{"formula": "Fe2CoIr9", "sg": "P4/mmm, tetragonal", "xc": "r²SCAN", "states at the Fermi level per eV per atom of its element (Fe 3d)": 0.48, "states at the Fermi level per eV per atom of its element (Co 3d)": 0.63, "states at the Fermi level per eV per atom of its element (Ir 5d)": 0.79}
{"formula": "Rb2NaInI4", "sg": "P2/m, monoclinic", "xc": "r²SCAN+rVV10", "mean electron mass [m_e]": 0.59}
{"formula": "Zr2Ta4Ga3C3", "sg": "C2/c, monoclinic", "xc": "r²SCAN", "states at the Fermi level [per eV per atom]": 0.28}
{"formula": "Fr2TlCrF6", "sg": "Fm-3m, cubic", "xc": "r²SCAN+U", "other spins edge below the valence band top [eV]": 1.02, "other spins edge above the conduction band bottom [eV]": 0.72}
{"formula": "Cs3Ac(AsO4)2", "sg": "P-3m1, trigonal", "xc": "r²SCAN", "mean Bader charge (Cs) [e]": 0.88, "mean Bader charge (Ac) [e]": 2.39, "mean Bader charge (As) [e]": 2.79, "mean Bader charge (O) [e]": -1.32}
{"formula": "FeV(P2O7)2", "sg": "P1, triclinic", "xc": "r²SCAN+U", "electrons per atom (filled shells, O 2p)": 5.0, "band centre from the valence band top (filled shells, O 2p) [eV]": -3.13}
{"formula": "cesium auride oxide", "sg": "P63/mmc, hexagonal", "lab value": "volume 37.49 Å³/atom (diffraction)", "xc": "r²SCAN+rVV10", "volume [Å³/atom]": 35.6}
{"formula": "LiVOsGe", "sg": "F-43m, cubic", "xc": "r²SCAN", "nearest neighbours (Li–Ge) [Å]": 2.57, "nearest neighbours (Li–V) [Å]": 2.57, "nearest neighbours (V–Os) [Å]": 2.57}